First-principles data

SevenNet-0 (machine-learned potential) run on PtCoHfSi2 (I-4m2) (remark: without LO-TO splitting) finished: highest Γ-point phonon frequency = 545 1/cm
DFT-PBEsol run on RuSr2O2S2 (I4/mmm) finished: density of states N(E) averaged over approximately EF ± 0.2 eV = 0.525 states/eV per atom, spin polarisation in the vicinity of the Fermi level = -28.38 %
DFT-PBE run on ordered Mg0.5Zn0.5O (Pmn21) finished: ΔEf = -2.02 eV/atom
DFT-PBEsol run on ordered Cs0.5K0.5GeBr3 (Pm) (remark: doubtful) finished: direction-averaged hole mass mh (harmonic mean) = 2.018 mₑ
DFT-PBEsol run on HgCdMgSe3 (P3m1) finished: volume = 27.7 Å3/atom
GW (G0W0 from PBE) run on 4H-SnS2 (P63mc) finished: calculated minimum direct energy gap = 2.234 eV [observed: SnS2 (P-3m1): smallest direct gap = 2.88 eV (optical measurement)]
DFT-HSE06 run on ordered Ba0.5Ca0.5Hf0.5Ti0.5O3 (F-43m) finished: calculated bandgap energy = 3.99 eV
DFT-PBE run on Sn7Si (P3m1) (remark: doubtful: it includes the strain energy of another functional's geometry) finished: ΔEf = 0.10 eV/atom
EAM (force field) run on face-centered cubic Au, pressure: 8 GPa finished: volume = 17.1 Å3/atom [observed: Au (Fm-3m) at ambient pressure: volume = 16.96 Å³/atom (diffraction)]
DFT-r2SCAN run on AlGaZnSe4 (I-4), pressure: 2 GPa finished: relative change in volume ΔV/V0 = -4.034 %
DFT (LDA) run on B2NAs (P3m1) finished: ΔEf = -0.16 eV/atom
DFT-PBE run on ordered CdSe0.5Te0.5 (P3m1), ε_biax = +3% in the (0001) plane finished: strain perpendicular to the (0001) plane = -2.298 %
HSE06@PBE run on InKTe2 (I4/mcm), ε_biax = +4.5% in the (110) plane finished: calculated minimum direct energy gap = 1.941 eV
DFT (LDA) run on MoHfN2 (P3m1) (remark: doubtful: it includes the strain energy of another functional's geometry) finished: ΔEf = -1.22 eV/atom
PET-MAD-S 1.6 (machine-learned potential) run on AgLi2F3 (P63/mcm) finished: volume = 10.8 Å3/atom
DFT-PBE run on ReMoW2S8 (P3m1), pressure: 4 GPa finished: density of states N(E) averaged over approximately EF ± 0.4 eV = 0.238 states/eV per atom